formula & space group & case & method & result & observed \\
\hline
SiSbAsO$_7$ & P6$_3$, #173 & +0.8% equibiaxial strain in (11$\bar{2}$0) & DFT (PBE) & average volume per atom 14.5 Å³/atom & - \\
Bi4Te2Se & R-3m & +0.8% uniaxial strain along [1-100] & PBE+D3(BJ) & lowest Γ-point phonon frequency excluding acoustic modes (imaginary reported as negative) 30.37 cm-1 & - \\
GeO2 & R32 & - & DFT (PBEsol) & average volume per atom 18.7 Å³/atom & GeO2 (P42/mnm): volume = 9.26 Å³/atom (diffraction) \\
Bi$_3$P & Cm, #8 & - & AM05 & calculated band gap E$_g$ 0.00 eV & - \\
L12 Ni3Fe & Pm-3m & - & LDA (VWN) & magnetic moment per atom 1.17 μB per atom & saturation moment per atom = 1.2 μB (Cu3Au type, 0 K, ordered state) \\
ordered Hf$_{0.75}$Ti$_{0.25}$N & Cmmm, #65 & -2% equibiaxial strain in (100) & DFT-LDA & N(E) within ~0.2 eV of E$_F$ 0.342 states/eV per atom & - \\
CoGe$_2$ & Cmce, #64 & +1% equibiaxial strain in (001) & DFT (PBEsol) & average volume per atom 14.2 Å³/atom & - \\
Ge$_2$Ga$_2$Se$_5$ & P$\bar{3}$m1, #164 & under an applied pressure of 6 GPa & rev-vdW-DF2 & volumetric strain -9.503 % & - \\
ordered Hf$_{0.5}$Zr$_{0.25}$Ti$_{0.25}$O$_2$ & C222, #21 & under biaxial strain of +1.5% in the (001) plane, other dimensions fixed & DFT (PBEsol) & calculated min. direct gap 2.953 eV & - \\
ordered CuIn$_{0.5}$Al$_{0.5}$O$_2$ & P$\bar{3}$m1, #164 & -1.6% equibiaxial strain in (0001) & DFT-LDA & calculated min. direct gap 1.279 eV & - \\
W2S3Se & P-3m1 & - & SevenNet-0+D3(BJ) (machine-learned potential) & average volume per atom 18.1 Å³/atom & - \\
CsRbMnHgF$_6$ & P4$_2$/mmc, #131 & - & MACE-MPA-0+D3(BJ) (machine-learned potential) & average volume per atom 17.8 Å³/atom & - \\